crystal, symmetry, functional, result, expt.
Bi2OI4, "P-1, No. 2", HSE06, calculated minimum direct band gap 1.66 eV, -
Cs4CuCdSnAs, Pmma, HSE06, calculated minimum direct band gap 0.90 eV; calculated E_gap with SO coupling 0.91 eV, -
ZnH2, "P4_2/mnm, No. 136", HSE06, calculated minimum direct band gap 3.21 eV, -
LiGaGe2Si5As2, Cm, r2SCAN+rVV10, calculated minimum direct band gap 0.81 eV, -
Pb6ZrTe8, Fm-3m, HSE06, calculated minimum direct band gap 1.63 eV, -
In2PTe, "P-3m1, No. 164", HSE06, calculated minimum direct band gap 1.19 eV; calculated E_gap with SO coupling 1.13 eV, -
RbK2InAs2, "Ibam, No. 72", HSE06, calculated minimum direct band gap 1.11 eV, -
MgAl3SiP5, "C222, No. 21", HSE06, calculated minimum direct band gap 2.13 eV, -
Ni2O3, "C2/m, No. 12", r2SCAN+U, calculated minimum direct band gap 0.75 eV, -
CoAl2BO6, "Pnma, No. 62", r2SCAN+U, calculated minimum direct band gap 1.73 eV, -
Cu2Ti3Nb2O12, "C2, No. 5", HSE06, calculated minimum direct band gap 2.20 eV; calculated E_gap with SO coupling 1.99 eV; calculated density 4.53 g/cm³; formation energy with respect to competing phases 23 meV/atom, -
Fe3ScO6, Ia-3, HSE06, calculated minimum direct band gap 3.37 eV, -
Sn2GeRuS4, "P1, No. 1", HSE06, calculated minimum direct band gap 1.90 eV, -
BeCd2ZnAs8, "P-1, No. 2", HSE06, calculated minimum direct band gap 0.95 eV, -
BaSnS3, "Pnma, No. 62", HSE06+D3, calculated minimum direct band gap 1.97 eV; calculated E_gap with SO coupling 1.72 eV; calculated density 5.00 g/cm³; formation energy with respect to competing phases -31 meV/atom, BaSnS3 (monoclinic): density = 4.14 g/cm³ (experimental)
BaS7, "C2, No. 5", r2SCAN, calculated minimum direct band gap 1.97 eV, -
HgGa2O4, "Fd-3m, No. 227", HSE06, calculated minimum direct band gap 2.20 eV, -
TiSn3O8, "Pc, No. 7", HSE06, calculated minimum direct band gap 3.31 eV; calculated density 6.32 g/cm³; formation energy with respect to competing phases 23 meV/atom, -
PtSn3Se4S4, "R-3m, No. 166", HSE06, calculated minimum direct band gap 1.48 eV, -
TlCuHfTe3, "Pnma, No. 62", HSE06, calculated minimum direct band gap 0.69 eV, -
cubic CdSe, "F-43m, No. 216", HSE06, calculated minimum direct band gap 1.49 eV; calculated E_gap with SO coupling 1.35 eV, "band gap = 1.7 eV (zincblende, 300 K), band gap = 1.7 eV (sphalerite, 300 K, direct)"
ordered Mg0.75Zn0.25Sb, "P2_1, No. 4", HSE06, calculated minimum direct band gap 1.40 eV, -
CuAlGeSiN4, "Pc, No. 7", HSE06, calculated minimum direct band gap 3.23 eV, -
Ba2TcSi7O18, "P312, No. 149", r2SCANh, calculated minimum direct band gap 4.76 eV; calculated density 3.94 g/cm³; formation energy with respect to competing phases 1 meV/atom, -
FeAsS, "P2_1/c, No. 14", HSE06, calculated minimum direct band gap 1.67 eV; calculated E_gap with SO coupling 1.30 eV, band gap = 0.78 eV
Li5SbO5, "C2/m, No. 12", PBE0, calculated minimum direct band gap 6.16 eV; calculated density 3.71 g/cm³; formation energy with respect to competing phases -20 meV/atom, -
Mg6Si4C4O7, "P-3m1, No. 164", HSE06, calculated minimum direct band gap 3.65 eV, -
SrAl2GeO6, "C2/m, No. 12", HSE06, calculated minimum direct band gap 6.25 eV, -
half-Heusler HfCoAs, -, r2SCAN, calculated minimum direct band gap 2.02 eV, -
MgAgSb, "I-4c2, No. 120", HSE06, calculated minimum direct band gap 0.75 eV, -
orthorhombic-I ZrO2, -, HSE06, calculated minimum direct band gap 5.52 eV; calculated E_gap with SO coupling 5.38 eV, "ZrO2 (monoclinic, P21/c): smallest direct gap = 5.3 eV (electron energy loss spectroscopy); ZrO2 (phase not stated): band gap = 5.8 eV (gate oxide)"
RbBiO2, C2/c, HSE06, calculated minimum direct band gap 3.05 eV; calculated E_gap with SO coupling 2.99 eV, -